{"formula": "Li₂TaNbO₆", "sg": "R3, No. 146", "case": "at 8 GPa", "xc": "DFT-PBEsol", "volume per atom [A^3/atom]": 9.9}
{"formula": "tetragonal BiOBr", "sg": "P4/nmm", "case": "+1.5% uniaxial strain along [100]", "xc": "rev-vdW-DF2", "volume per atom [A^3/atom]": 21.2, "experiment": "unstrained BiOBr (P4/nmm): volume 20.64 Å³/atom (diffraction)"}
{"formula": "SrAgMnAs₂", "sg": "I4̄m2, No. 119", "xc": "DFT-PBEsol", "volume per atom [A^3/atom]": 21.0}
{"formula": "ordered Ta₀.₅Nb₀.₅O₂", "sg": "Cmmm, No. 65", "xc": "DFT-r2SCAN", "volume per atom [A^3/atom]": 11.8}
{"formula": "PbSrF₄", "sg": "R3̄m, No. 166", "xc": "PET-MAD-S 1.6 (machine-learned potential)", "volume per atom [A^3/atom]": 16.8}
{"formula": "Ba₄InNbO₈", "sg": "C2/m, No. 12", "case": "+1% biaxial strain in the (100) plane", "xc": "DFT-PBE", "volume per atom [A^3/atom]": 17.2}
{"formula": "ZnAl", "sg": "R3̄m, No. 166", "case": "+1% biaxial strain in the (0001) plane", "xc": "DFT (LDA)", "volume per atom [A^3/atom]": 14.9}
{"formula": "VPtTe₄", "sg": "P2/m, No. 10", "case": "-1.5% uniaxial strain along [001]", "xc": "PBE+D3(BJ)", "volume per atom [A^3/atom]": 24.6}
{"formula": "L12 MnPt3", "sg": "Pm-3m", "xc": "r2SCAN+rVV10", "volume per atom [A^3/atom]": 14.8, "experiment": "volume 14.83 Å³/atom (diffraction)"}
{"formula": "ZnAl6SiN8", "sg": "Pm", "case": "+1.5% biaxial strain in the (010) plane", "xc": "DFT-PBE", "volume per atom [A^3/atom]": 10.9}
{"formula": "willemite-II silicon nitride", "xc": "DFT-PBEsol", "volume per atom [A^3/atom]": 9.7, "experiment": "Si3N4 (P63/m): volume 10.39 Å³/atom (150 K, diffraction)"}
{"formula": "cubic perovskite cesium calcium fluoride", "sg": "Pm3̄m, No. 221", "xc": "SCAN", "volume per atom [A^3/atom]": 18.3}
{"formula": "Fe₄Co", "sg": "R3̄m, No. 166", "case": "-2.4% biaxial strain in the (0001) plane", "xc": "EAM (force field)", "volume per atom [A^3/atom]": 11.2}
{"formula": "CrSi₂ (chromium disilicide)", "sg": "I4/mmm, No. 139", "xc": "DFT-r2SCAN", "volume per atom [A^3/atom]": 11.6, "experiment": "CrSi2 (P6422): volume 12.02 Å³/atom (diffraction)"}
{"formula": "WMo₃S₇Se", "sg": "P3m1, No. 156", "case": "+2% biaxial strain in the (0001) plane", "xc": "r2SCAN+rVV10", "volume per atom [A^3/atom]": 19.0}
{"formula": "CsMgBr3", "sg": "P63/mmc", "xc": "PBE+D3(BJ)", "volume per atom [A^3/atom]": 32.4}
{"formula": "TaO2H", "sg": "P4/mmm", "xc": "DFT-PBEsol", "volume per atom [A^3/atom]": 14.0}
{"formula": "VTiGe2", "sg": "P-6m2", "xc": "DFT (LDA)", "volume per atom [A^3/atom]": 14.5}
{"formula": "BaAl₄", "sg": "I4/mmm, No. 139", "case": "at 2 GPa", "xc": "DFT-r2SCAN", "volume per atom [A^3/atom]": 22.8}
{"formula": "InGa₂Al₃N₆", "sg": "Cm, No. 8", "case": "at 4 GPa", "xc": "MACE-MPA-0 (machine-learned potential)", "volume per atom [A^3/atom]": 11.5}
{"formula": "Ge₁₁Si", "sg": "P3m1, No. 156", "xc": "r2SCAN+D3(BJ)", "volume per atom [A^3/atom]": 22.4}
{"formula": "MoSi2-type Hf2Cu", "sg": "I4/mmm", "xc": "DFT-PBEsol", "volume per atom [A^3/atom]": 18.0, "experiment": "volume 18.64 Å³/atom (diffraction)"}
{"formula": "ErNbMo₄", "sg": "F4̄3m, No. 216", "xc": "DFT-PBEsol", "volume per atom [A^3/atom]": 17.7}
{"formula": "HfTe2", "sg": "P-3m1", "case": "+3.6% biaxial strain in the (0001) plane", "xc": "PBE+D3(BJ)", "volume per atom [A^3/atom]": 30.1}
{"formula": "Mn₂FeCo", "sg": "Immm, No. 71", "case": "+2.4% biaxial strain in the (001) plane", "xc": "PET-OMat-S (machine-learned potential)", "volume per atom [A^3/atom]": 11.5}
{"formula": "CdZnSnO₄", "sg": "Pmc2₁, No. 26", "xc": "CHGNet 0.3.0 (machine-learned potential)", "volume per atom [A^3/atom]": 13.0}
{"formula": "SrPb3", "sg": "Pm-3m", "case": "-1% biaxial strain in the (001) plane", "xc": "DFT-PBEsol", "volume per atom [A^3/atom]": 29.9, "experiment": "unstrained SrPb3 (P4/mmm): volume 30.84 Å³/atom (diffraction)"}
{"formula": "Ag2GeO2", "sg": "C2/c", "case": "+1% uniaxial strain along [001]", "xc": "DFT-PBEsol", "volume per atom [A^3/atom]": 15.1}
{"formula": "Sr4ScNbO8", "sg": "C2/m", "xc": "MACE-MPA-0 (machine-learned potential)", "volume per atom [A^3/atom]": 15.2}
{"formula": "Sn5Ge3Si2", "sg": "Cm", "case": "-0.5% biaxial strain in the (001) plane", "xc": "GFN1-xTB (tight binding)", "volume per atom [A^3/atom]": 27.8}
{"formula": "rock-salt lanthanum monoselenide", "sg": "Fm3̄m, No. 225", "xc": "DFT-PBEsol", "volume per atom [A^3/atom]": 27.3, "experiment": "volume 27.82 Å³/atom (diffraction)"}
{"formula": "β-tungsten diphosphide", "case": "+1.2% uniaxial strain along [100]", "xc": "DFT (LDA)", "volume per atom [A^3/atom]": 14.4, "experiment": "unstrained WP2 (Cmc21): volume 14.64 Å³/atom (diffraction)"}